1. SrPb2O2Cl2 [C2/m], neutral O vacancy, 28-atom cell, from the pure elements: r²SCAN (remark: doubtful: it includes the strain energy of another functional's geometry) formation energy 4.04 eV
2. Rb2CdZn2O4 [C2/m], neutral H interstitial, 36-atom cell, from the pure elements: GGA-PBEsol formation energy 0.52 eV
3. Nb3TaC3 [Cmcm]: PET-OMAD-S (machine-learned potential) shear modulus (Hill average) 125.6 GPa, Young's modulus (Hill average) 322.9 GPa, highest zone-centre vibration of the computed cell 679.5 cm⁻¹, Poisson's ratio (Hill average) 0.286, longitudinal speed of sound in a polycrystal 6.613 km/s, transverse speed of sound in a polycrystal 3.622 km/s
4. AlNbO4(010) slab [P21212], 7.4 Å thick: r²SCAN surface energy 1.41 J/m2
5. Ta3CN2 [P-6m2], Si substituting for C, 1 in 8: HISS density of states within about 0.4 eV of the Fermi level 0.291 states/eV per atom
6. Fe2Pd8Ag [C2/m], (100) surface, 6.6 Å film: EAM (force field) surface energy 1.86 J/m2
7. SrMg6Ag2 [P4/mmm], substitutional Y impurity at the Sr site, 1 out of 4: PET-OMat-S (machine-learned potential) substitution energy 0.20 eV
8. Li3AgLu4Te8 [P-3m1]: HSE energy of mixing from LiLuTe2 and AgLuTe2 in the P-3m1 structure 0.841 meV/atom
9. MoN [P31c], substitutional Pt impurity at the Mo site (site 1 of 2), 1 out of 24: AM05 density of states within about 0.4 eV of the Fermi level 0.386 states/eV per atom
10. ZrTiGe [I4/mmm], (001) surface, 14.8 Å film: BEEF-vdW (remark: doubtful: it includes the strain energy of another functional's geometry) surface energy 1.75 J/m2
11. Cs3KAg2Sb2 [Pm], neutral antisite K on the Cs sublattice (site 3 of 3), supercell size: 32 atoms, reference: pure elements: HSE formation energy 0.11 eV
12. Na2ZrCl6 [R-3], nanosheet, 3-layer-thick film: HSEsol ionization potential 8.99 eV
13. V2W, (10-10) surface slab, around 11 Å thick, {211} surface in the parent cubic setting: HSE work function 3.95 eV
14. wurtzite MgTe [P63mc], Co substituting for Mg, 1 in 24: PBEsol+U net spin moment of the cell 2.996 μB, largest spin moment on one atom 2.563 μB
15. Zr3N2 [R-3c], neutral missing N atom, supercell size: 30 atoms, chemical potential limit: Zr-rich: r²SCAN formation energy -0.04 eV
16. SrAuAs [P63/mmc], substitutional S impurity at the As site, 1 out of 8: r²SCAN+rVV10 substitution energy 0.07 eV
17. TiSn2S6 [R-3]: r²SCAN+D3(BJ) volume 22.0 Å³/atom
18. Ti3WMo2B4 [Amm2]: AM05 density of states within about 0.4 eV of the Fermi level 0.380 states/eV per atom
19. D022 HfGa3 [I4/mmm], Sn substituting for Ga (site 2 of 2), 1 in 27: HSE substitution energy 0.34 eV
20. InSb3STe5 [Cm]: r²SCAN+D3(BJ) lattice constant a 20.36 Å, lattice constant b 4.191 Å, lattice constant c 7.361 Å, density 6.116 g/cm³, mean distance to the nearest neighbour 2.854 Å, β of the conventional cell 96.22 °
21. Ca2RhPdN [P4/mmm], O substituting for N, 1 in 6: r²SCAN lattice constant a 4.934 Å, lattice constant c 3.775 Å, mean distance from the doped site to its 2 nearest neighbours 1.999 Å, change in volume per atom -0.394 %
22. K2Cd2STe2 [C2/m]: SevenNet-l3i5 (machine-learned potential) bulk modulus 16 GPa
23. WMoSe4 [R3m], neutral antisite W on the Mo sublattice, periodic cell with 24 atoms: HSEsol+SOC calculated widest gap near the Fermi level 1.312 eV, calculated gap between filled and empty levels 1.312 eV [experimental value: Mo0.5W0.5Se2 (monolayer, P63/mmc): optical gap = 1.57 eV (monolayer, 300 K, photoluminescence)]
24. Mg4Pt2Ga3(001) slab [C2/m], 10.9 Å thick: HSE work function 3.65 eV
25. CaIr2O6(10-11) slab [P-31m], 6.6 Å thick: r²SCAN (remark: doubtful) surface energy 0.93 J/m2
26. LiScHf2O6 [R3], substitutional Co impurity at the Li site, 1 out of 4: RS-DDH (remark: doubtful) calculated widest gap near the Fermi level 3.265 eV
27. Mn2Co3CuNi2 [Fmmm]: BEEF-vdW density of states within about 0.4 eV of the Fermi level 1.216 states/eV per atom, spin polarisation near the Fermi level -32.31 %, largest spin moment on one atom 3.241 μB
28. IrSbAs [P21/c], (100) surface, 11.6 Å film: HSE calculated band gap 0.23 eV [experimental value: bulk IrSbAs (phase not stated): band gap = 0.4 eV (ceramic, thermal gap, approximate, from data up to 800 K, resistivity vs temperature)]
29. SbSeI [Pnma], substitutional Te impurity at the I site, doped with 12.5% tellurium: r²SCAN+rVV10 calculated widest gap near the Fermi level 0.861 eV, calculated gap between filled and empty levels 0.239 eV [experimental value: undoped SbSeI (Pnma): optical gap = 1.63 eV (optical absorption)]
30. RuAl2(101) slab [I4/mmm], 8.8 Å thick: MACE-MPA-0+D3(BJ) (machine-learned potential) surface energy 2.52 J/m2
31. 211 MAX phase V2AlC, substitutional Pd impurity at the Al site, 1 out of 8: GGA-PBEsol substitution energy 0.22 eV
32. PtAgF6 [P-31c]: PET-MAD-S 1.6 (machine-learned potential) elastic constant C11 50.85 GPa, elastic constant C12 24.99 GPa, elastic constant C13 27.88 GPa, elastic constant C33 52.19 GPa, elastic constant C44 -0.63 GPa